DFT results

formula	space group	theory	volume [Å³/atom]	expt.
Mg3CrN4	Pmn21	DFT-r2SCAN	12	-
NiAsO4	I41md	r²SCAN+U	9	-
milotaite (PdSbSe)	-	DFT-r2SCAN	22	volume 21.02 Å³/atom (diffraction)
BaHf(AsO4)2	C2/m	DFT-r2SCAN	16	-
InV2O5	Cmcm	r²SCAN+U	12	-
KNa2BN2	I4/mmm	DFT-r2SCAN	15	-
PtSnSe4	C2/m	r²SCAN+rVV10	24	-
RbCeTe2	R-3m	r²SCAN+rVV10	40	volume 39.57 Å³/atom (diffraction)
Cd2Zn2TeSe3	C2	r²SCAN+rVV10	27	-